{"formula": "Pb4SeTe5Zn2", "sg": "Pm", "case": "P replacing Te (site 4 of 5), 10% P", "xc": "PBE", "largest spin moment on one atom [μB]": 0.210}
{"formula": "4H-CSi(10-10) surface", "case": "5.3 Å film, hydrogen-capped", "xc": "RPBE+D3", "electron affinity [eV]": 1.85}
{"formula": "MgNiO2(11-20) surface", "sg": "R-3m", "case": "6.0 Å film", "xc": "PBE", "remark": "doubtful: it includes the strain energy of another functional's geometry", "surface energy [J/m2]": 2.01}
{"formula": "MgCdTe2", "sg": "I-42d", "case": "(110) surface, 9.1 Å film", "xc": "r2SCAN", "electron affinity [eV]": 3.35}
{"formula": "alpha-GeS", "case": "2D form, 4 layers", "xc": "HSE06@PBE", "electron affinity [eV]": 3.29, "lab value": "GeS (Pnma): electron affinity 4.11 eV (photoemission ionisation energy minus band gap)"}
{"formula": "Ni2Pd(11-20) surface", "sg": "P-3m1", "case": "6.6 Å film", "xc": "r2SCAN", "work function [eV]": 4.53}
{"formula": "Al2LaO6Sc", "sg": "P-3m1", "xc": "r2SCAN", "calculated band gap [eV]": 4.13}
{"formula": "CSi7", "sg": "P-4m2", "case": "neutral Si-site vacancy (site 2 of 4), 32-atom cell", "xc": "SCAN", "remark": "doubtful", "density of states within about 0.4 eV of the Fermi level [states/eV per atom]": 0.137}
{"formula": "CN2Zr3", "sg": "Immm", "xc": "LAK", "density of states within about 0.4 eV of the Fermi level [states/eV per atom]": 0.267}
{"formula": "HgN2Sn(11-20) surface", "sg": "P3m1", "case": "5.3 Å film", "xc": "LDA", "remark": "doubtful: it includes the strain energy of another functional's geometry", "surface energy [J/m2]": 1.09}
{"formula": "HfS3", "case": "2D form", "xc": "SCAN", "ionization potential [eV]": 6.19}
{"formula": "ordered Hg0.5Zn0.5Se", "sg": "P3m1", "case": "neutral Zn-site vacancy (site 3 of 3), 36-atom cell, from the pure elements", "xc": "PET-OMat-S (machine-learned potential)", "formation energy [eV]": 2.76}
{"formula": "rutile MgF2", "sg": "P42/mnm", "case": "(110) surface, 9.8 Å film", "xc": "r²SCAN+D4", "surface energy [J/m2]": 0.88}
{"formula": "AlO4Ta(1 0 0) surface", "sg": "C2/m", "case": "11.6 Å film", "xc": "HSE06@PBE", "calculated band gap [eV]": 5.89}
{"formula": "MoNbS4", "sg": "C2/m", "xc": "PBE+D3(BJ)", "remark": "doubtful", "density of states within about 0.4 eV of the Fermi level [states/eV per atom]": 0.448}
{"formula": "CsO", "sg": "Immm", "case": "S substituting for O, 1 in 16", "xc": "r2SCAN", "substitution energy [eV]": -0.02}